BeZn3Se4 [#6] was studied in PET-OMat-S (machine-learned potential), where its volume per atom equals 22.0 Å^3/atom.
CrB-type vanadium monoboride [#63] (uniaxial strain ε = -1.6% along [010]) was studied in HSE, where its volume per atom equals 8.7 Å^3/atom. In the lab, unstrained VB (Cmcm) shows a volume of 9.16 Å³/atom (295 K, diffraction).